DFT results

Co1 Pd2 Sc4 Zn1 (R3̄m) by DFT-PBEsol -> K_0 113 GPa
Cr2Ru5Rh5 (Pmmm) by DFT-PBEsol -> volume per atom 13.1 A^3/atom
Cd1 Pb2 Sn1 Te4 (I4/mmm) by DFT (LDA) (remark: doubtful: it includes the strain energy of another functional's geometry) -> relative energy vs. the P4mm ordering with 29% heteroatomic pairs -0.052 meV atom⁻¹
P1 Se1 U1 (P4/nmm) by PET-OMat-S (machine-learned potential) -> heat of formation -1.00 eV/atom
Sr2CoGe (R3m) by hybrid DFT (HSE06) -> volume per atom 30.7 A^3/atom
C₁₈H₁₂N₄ (P1̄) by HSE06+D3(BJ) (remark: doubtful) -> direction-averaged hole mass m_h (harmonic mean) 0.769 mₑ
Cu2Al2SeTe3 (C2) by DFT-PBEsol -> volume per atom 25.4 A^3/atom
CdHgZnTe3 (P3m1) by hybrid DFT (HSE06) -> calculated bandgap energy 0.94 eV
S1 Se1 U1 (Pnma), +1.5% strain applied along the [100] axis by DFT-PBEsol -> total magnetic moment per atom 0.66 μB/atom; vs lab value: unstrained S1 Se1 U1 (Pnma): saturation moment per atom 0.3633 μB (2 K, SQUID magnetometry)
ordered HgSe₀.₂Te₀.₈ (I4̄m2), +1.8% [001]/[110] shear strain by DFT (r2SCAN) -> strain energy 0.667 meV atom⁻¹, σ_shear 0.349 GPa
Ag1 Cl6 Na1 Ru1 (P312) by MACE-MPA-0 (machine-learned potential) (remark: without LO-TO splitting) -> ω_max(Γ) 294 cm⁻¹
Co1 Pd3 Pt3 (R3m) by SevenNet-0 (machine-learned potential) -> stiffness matrix element C44 42.52 GPa, Poisson's ratio from the Hill-averaged bulk and shear moduli 0.356, polycrystalline longitudinal sound velocity 4.095 km s⁻¹, polycrystalline transverse sound velocity 1.937 km s⁻¹, elastic-constant Debye temperature T_D 263.1 K